First-principles data

According to r2SCAN+D3(BJ), WReS3Se [Cm] has a lattice constant a of 12.72 Å, a lattice constant b of 3.197 Å, a lattice constant c of 5.517 Å, a density of 8.158 g/cm³, a mean distance to the nearest neighbour of 2.403 Å and a β of the conventional cell of 98.43 °. At the PBEsol level, Bi_Co in MnCoGe [P63/mmc] (sublattice concentration 1/12) shows a lattice constant a of 4.037 Å, a lattice constant c of 5.340 Å, a mean distance from the doped site to its 11 nearest neighbours of 2.781 Å and a change in volume per atom of 7.186 %. According to HSE06, Mg2LaZnP3 [P63/mmc] has a lattice constant a of 4.138 Å and a lattice constant c of 21.46 Å. At the PBEsol level, Pt5Ni6 [P1] shows a lattice constant a of 4.508 Å, a lattice constant b of 5.872 Å and a lattice constant c of 5.889 Å. At the r2SCAN level, Al_Ga in Hf2Mn3Ga [P63/mmc] (sublattice concentration 1/6) shows a lattice constant a of 4.926 Å, a lattice constant c of 8.187 Å, a mean distance from the doped site to its 6 nearest neighbours of 2.546 Å and a change in volume per atom of 0.112 %. At the r2SCAN level, Se substituting for Si (site 2 of 2) in α-SrSiO3 [C2/c] (1 in 6) shows a lattice constant a of 12.14 Å, a lattice constant b of 7.109 Å, a lattice constant c of 11.14 Å, a mean distance from the doped site to its 4 nearest neighbours of 1.830 Å and a change in volume per atom of 0.605 %. According to r2SCAN, Sn substituting for Al in LuAlB2O6 [R-3] (1 in 4) has a lattice constant a of 4.731 Å, a lattice constant c of 15.41 Å, a mean distance from the doped site to its 6 nearest neighbours of 2.178 Å and a change in volume per atom of 5.057 %. According to HSE06, BaSiP2O8 [C2/m] has a lattice constant a of 7.967 Å, a lattice constant b of 4.961 Å and a lattice constant c of 7.674 Å. At the r2SCAN level, Pb_Ti in geikielite (MgTiO3) (sublattice concentration 1/8) shows a lattice constant a of 5.105 Å, a lattice constant c of 13.93 Å, a mean distance from the doped site to its 6 nearest neighbours of 2.166 Å and a change in volume per atom of 2.429 %. According to r2SCAN+rVV10, Ga substituting for Sn in SnSb2Te4 [R-3m] (25% Ga) has a lattice constant a of 4.300 Å, a lattice constant c of 41.68 Å, a mean distance from the doped site to its 6 nearest neighbours of 3.039 Å and a change in volume per atom of -2.515 %. At the r2SCAN level, AgGa6 [P4/mmm] shows a lattice constant a of 3.983 Å and a lattice constant c of 8.057 Å. At the r2SCAN level, As substituting for S in a sheet of YZnPS (1 in 8) shows a lattice constant a of 4.040 Å, a height between the outermost atoms of 9.586 Å, a mean distance from the doped site to its 3 nearest neighbours of 2.752 Å and a change in area per atom of 0.822 %. At the r2SCAN level, Ag2V3S6Te [P-62m] shows a lattice constant a of 5.527 Å and a lattice constant c of 8.050 Å. Measurements on it find a = 5.535, c = 8.025 Å (293 K, X-ray diffraction). At the r2SCAN level, TiPtSi2 [Pmn21] shows a lattice constant a of 3.989 Å, a lattice constant b of 5.658 Å, a lattice constant c of 5.089 Å, a density of 8.649 g/cm³, a mean distance to the nearest neighbour of 2.543 Å and a shortest distance between two atoms of 2.513 Å. At the r2SCAN level, BaPdSi [P213] shows a lattice constant a of 6.703 Å. In the lab, it shows a = 6.666 Å (powder X-ray diffraction). According to r2SCAN, Ca2LaCu4Ga2 [C2/m] has a lattice constant a of 10.45 Å, a lattice constant b of 4.272 Å and a lattice constant c of 8.245 Å. According to rVV10, Zr3Ti2S10 [C2/m] has a lattice constant a of 13.18 Å, a lattice constant b of 3.610 Å, a lattice constant c of 13.74 Å, a density of 3.511 g/cm³, a mean distance to the nearest neighbour of 2.501 Å and a β of the conventional cell of 93.34 °. According to PBEsol, Mo_Sn in orthorhombic Pd2Sn (sublattice concentration 1/8) has a lattice constant a of 5.614 Å, a lattice constant b of 4.175 Å, a lattice constant c of 8.297 Å, a mean distance from the doped site to its 10 nearest neighbours of 2.726 Å and a change in volume per atom of -1.424 %. According to r2SCAN, Sn substituting for Sb in SrPdSb [P63/mmc] (1 in 8) has a lattice constant a of 4.553 Å, a lattice constant c of 9.131 Å, a mean distance from the doped site to its 3 nearest neighbours of 2.580 Å and a change in volume per atom of -0.132 %. According to PBEsol, Ta_Fe (site 2 of 2) in 6H-BaFeO3 [P63/mmc] (sublattice concentration 1/6) has a lattice constant a of 5.631 Å, a lattice constant c of 13.75 Å, a mean distance from the doped site to its 6 nearest neighbours of 1.982 Å and a change in volume per atom of 3.461 %. At the r2SCAN level, WPd2Ag [P4/mmm] shows a lattice constant a of 2.795 Å, a lattice constant c of 7.952 Å, a density of 13.49 g/cm³, a mean distance to the nearest neighbour of 2.745 Å and a shortest distance between two atoms of 2.729 Å. According to r2SCAN, Y_Ti (13-fold site) in Ti2Fe3As2 [R3m] (25% Y substitution) has a lattice constant a of 4.107 Å, a lattice constant c of 21.82 Å, a mean distance from the doped site to its 13 nearest neighbours of 3.035 Å and a change in volume per atom of 18.10 %. At the r2SCAN level, Ir_Pd in CdI2-type PdTe2 (sublattice concentration 1/9) shows a lattice constant a of 4.061 Å, a lattice constant c of 5.234 Å, a mean distance from the doped site to its 6 nearest neighbours of 2.652 Å and a change in volume per atom of -0.167 %. At the HSE06+D3 level, HfSe2 [R-3m] shows a lattice constant a of 3.737 Å, a lattice constant c of 19.47 Å, a density of 7.118 g/cm³, a mean distance to the nearest neighbour of 2.660 Å and a mean spacing of the layers of 6.489 Å. As measured, HfSe2 (P-3m1) has a density of 7.46 g/cm³. At the PBEsol level, LaAl2Sn2 [Fmmm] (remark: doubtful: the cell's symmetry or starting geometry may have kept it from a lower structure) shows a lattice constant a of 5.993 Å, a lattice constant b of 5.990 Å and a lattice constant c of 13.60 Å. At the r2SCAN level, N_O (site 2 of 2) in trirutile WV2O6 (8.33% N substitution) shows a lattice constant a of 4.633 Å, a lattice constant c of 8.854 Å, a mean distance from the doped site to its 3 nearest neighbours of 1.943 Å and a change in volume per atom of 0.382 %. According to r2SCAN, Ta_Nb (site 3 of 5) in Nb14VSn [P4/mmm] (sublattice concentration 1/28) has a lattice constant a of 6.609 Å, a lattice constant c of 6.586 Å, a mean distance from the doped site to its 8 nearest neighbours of 2.874 Å and a change in volume per atom of -0.028 %. According to r2SCAN, P_N (site 3 of 5) in Hf3Nb4C2N5 [P1] (sublattice concentration 1/10) has a lattice constant a of 3.196 Å, a lattice constant b of 7.188 Å, a lattice constant c of 7.974 Å, a mean distance from the doped site to its 6 nearest neighbours of 2.435 Å and a change in volume per atom of 4.000 %. At the HSE06 level, Al_Ta in Ba3SrTa2O9 [P-3m1] (sublattice concentration 1/4) shows a lattice constant a of 5.869 Å, a lattice constant c of 7.657 Å, a mean distance from the doped site to its 6 nearest neighbours of 1.933 Å and a change in volume per atom of -2.084 %. At the r2SCAN level, HfCrAuSi2 [I-4m2] shows a lattice constant a of 3.869 Å, a lattice constant c of 10.77 Å, a density of 9.967 g/cm³, a mean distance to the nearest neighbour of 2.489 Å and a mean distance from Cr to its 8 nearest neighbours of 2.612 Å. According to r2SCAN, O_P in CaCu4P2 [R-3m] (sublattice concentration 1/8) has a lattice constant a of 3.969 Å, a lattice constant c of 22.75 Å, a mean distance from the doped site to its 4 nearest neighbours of 2.144 Å and a change in volume per atom of 0.440 %. According to r2SCAN, InGa2BAs4 [R3m] has a lattice constant a of 3.940 Å and a lattice constant c of 39.08 Å.